Formula	Space group	System	experiment	Method	Remark	Result
Fe2 Ni3	C2/m, no. 12	(100)-oriented surface, 10.6 Å slab	-	r2SCAN	-	workfunction 4.36 eV
Ag1 Cu1 In4	I422, no. 97	(100)-oriented surface, 10.3 Å slab	-	r2SCAN	doubtful: it includes the strain energy of another functional's geometry	surface energy 0.58 J/m²
ThTe2I2	C2/m	neutral Te vacancy (site 2 of 2), 30-atom cell	-	r2SCAN+D3(BJ)	-	largest displacement magnitude among host-lattice atoms 1.303 Å
Ge1 Ni1 Ti1	Pnma, no. 62	(100)-oriented surface, 12.4 Å slab	-	PW91	doubtful: it includes the strain energy of another functional's geometry	surface energy 2.28 J/m²
Cd1 Se2 Zn1	P3m1, no. 156	(11-20)-oriented surface, 4.1 Å slab	-	PBEsol	-	conduction band minimum below the vacuum level 3.59 eV
Bi1 In1	P4/nmm, no. 129	-	-	PBE	doubtful	density of states N(E) averaged over approximately E_F ± 0.2 eV 0.277 states/eV per atom
C3 Ta2 V1	Immm, no. 71	(001)-oriented surface, 9.3 Å slab	-	PBE	-	density of states N(E) averaged over approximately E_F ± 0.2 eV 0.543 states/eV per atom
Al3 As2 Ga1 N2	Fmm2, no. 42	-	-	PBE	-	ΔE_f -0.53 eV atom⁻¹
R-Nb2O5	-	(100)-oriented surface, 6.4 Å slab	Nb2O5 (phase not stated): ionisation energy = 7.79 eV	PBEsol	-	valence band maximum below the vacuum level 5.80 eV
Al2 As1 Ga1 N2	P21, no. 4	(100)-oriented surface, 15.5 Å slab	-	PBE+D3(BJ)	doubtful: it includes the strain energy of another functional's geometry	surface energy 1.16 J/m²
C4 Ge2 Si5 Sn1	Pm, no. 6	-	-	PBEsol	-	density of states N(E) averaged over approximately E_F ± 0.4 eV 0.194 states/eV per atom
InGaS3	R32	neutral Ga-on-In antisite, 30-atom cell, from the pure elements	-	optB88-vdW	doubtful: it includes the strain energy of another functional's geometry	energy of formation 0.05 eV
HfPtSe2Te2	P3m1	neutral Pt vacancy, 24-atom cell, from the pure elements	-	r2SCAN+rVV10	doubtful: it includes the strain energy of another functional's geometry	energy of formation 3.47 eV
zinc-blende GaP	F-43m, no. 216	(110)-oriented surface, 7.7 Å slab	ionisation energy = 6.01 eV ((110) face)	PBEsol	-	valence band maximum below the vacuum level 5.35 eV
AlB2-type ThAl2	-	(11-20)-oriented surface, 8.8 Å slab	-	PBEsol	-	surface energy 1.59 J/m²
Al1 As6 In7 Sb2	Pm, no. 6	neutral vacant In site (site 1 of 7), relative to the pure elements, supercell of 32 atoms	-	r2SCAN+D3(BJ)	doubtful: it includes the strain energy of another functional's geometry	energy of formation 3.67 eV
Ag2 O1	-	(111) thin film, thickness ~11 Å, Se replacing the outermost O atoms	-	HSE06+D3(BJ)	-	calculated lowest direct bandgap 1.754 eV
Al1 Ga1 O3	Pmn21, no. 31	(100)-oriented surface, 6.1 Å slab	Al1 Ga1 O3 (alloy, R-3c): band gap = 6.45 eV (film, XPS energy-loss onset)	HSEsol	doubtful: the cells may differ in a second way, such as a distortion that only some of them made, so their differences needn't come from the stated change	calculated E_g 4.54 eV
Cd3 Hg2 Se1 Te4	I-4m2, no. 119	-	-	Stillinger-Weber (force field)	-	bulk elastic modulus 44 GPa
Pb2 Se1 Te1	R-3m, no. 166	(11-20)-oriented surface, 8.9 Å slab	bulk PbSe0.5Te0.5 (alloy, Fm-3m): band gap = 0.3 eV (300 K, optical gap)	PBE	-	calculated lowest direct bandgap 0.969 eV
Al6 As7 Ga1	Cm, no. 8	neutral As on the Al site (site 3 of 6), periodic cell with 42 atoms	-	HSE06@PBE	doubtful	calculated widest band gap in the vicinity of the Fermi level 0.680 eV
orthorhombic MnP	Pnma, no. 62	(001)-oriented surface, 8.8 Å slab	-	PET-OMat-S (machine-learned potential)	-	surface energy 1.86 J/m²
Ga1 In1 Li3	R3m, no. 160	(11-20)-oriented surface, 4.6 Å slab	-	PET-OMat-S (machine-learned potential)	-	surface energy 0.59 J/m²
alpha-AlF3	R-3c	-	formation enthalpy = -1510 kJ/mol, or -3.913 eV/atom (298 K)	PBEsol	doubtful: it includes the strain energy of another functional's geometry	ΔE_f -3.62 eV atom⁻¹